SevenNet-l3i5 (machine-learned potential) run on K2O (dipotassium monoxide) (No. 136) finished: lowest optical phonon at the zone centre (negative if imaginary) = -41.78 cm⁻¹
r²SCAN run on mu-Ta7Ni6 finished: bulk modulus = 231 GPa
r2SCAN+rVV10 run on Nb3Fe (P4/mmm) finished: net magnetic moment = 0.30 μB/atom
PBEsol run on CuGa4MnSe8 (No. 160), +4.5% (0001) biaxial strain finished: net magnetic moment = 0.26 μB/atom
r2SCAN+rVV10 run on GeSc4Se7 (P-3m1) finished: volume = 24.0 Å³/atom
SevenNet-l3i5 (machine-learned potential) run on Ca2FeO3Cl (No. 129), -1% (001) biaxial strain finished: volume = 15.0 Å³/atom; vs experiment: unstrained Ca2FeO3Cl (P4/nmm): volume 14.44 Å³/atom (diffraction)
r²SCAN run on PdS (P63/mmc) (remark: without LO-TO splitting) finished: highest zone-center phonon frequency = 215 cm-1; vs experiment: PdS (tetragonal PdS, P42/m): highest zone-centre phonon 400.1 cm⁻¹ (ceramic, 10 K, Raman scattering)
LDA run on Ti3NbRu3Co (No. 99) (remark: doubtful; without LO-TO splitting) finished: highest zone-center phonon frequency = 363 cm-1
r2SCAN+SOC run on TaTiCo3Cu (No. 160), uniaxial strain ∥ [0001]: +2.4% finished: density of states within about 0.2 eV of the Fermi level = 1.252 states/eV per atom, energy relative to the unstrained cell = 6.981 meV/atom, uniaxial stress, positive in tension = 7.112 GPa
MGGAC run on InSeO3H (No. 2) finished: onset of strong absorption (10 per μm) = 4.419 eV, reflectance at 589 nm = 11.08 %, refractive index at 589 nm = 1.998, extinction coefficient at 589 nm = 0.000, refractive index at 193 nm = 2.300, extinction coefficient at 193 nm = 0.902
r²SCAN run on Ag2BiAsSe4 (No. 74), at 3 gigapascals finished: lattice constant a = 7.863 Å, lattice constant b = 8.069 Å, lattice constant c = 11.24 Å, density = 7.593 g/cm³, mean distance to the nearest neighbour = 2.779 Å, shortest distance from Ag to its first shell of neighbours = 2.741 Å
SevenNet-0 (machine-learned potential) run on Ni4CoAl5 (No. 123) finished: bulk modulus = 172 GPa
PBEsol run on SbNO (No. 9) finished: transverse speed of sound in a polycrystal = 1.480 km/s, elastic Debye temperature = 180.9 K
MACE-MPA-0 (machine-learned potential) run on Ba3ScRu2O9 (No. 164) finished: lowest optical phonon at the zone centre (negative if imaginary) = 97.06 cm⁻¹
LDA (VWN) run on hawleyite (cadmium monosulfide), shear strain of +1.5% between the [110] and [001] directions finished: hole mass (harmonic mean over directions) = 0.237 m_e; vs experiment: unstrained CdS (P63mc): hole mass 0.8 m_e (density-of-states)
r²SCAN run on Ce2HfO6 (No. 164) (remark: doubtful) finished: mean electron effective mass = 4.46 m_e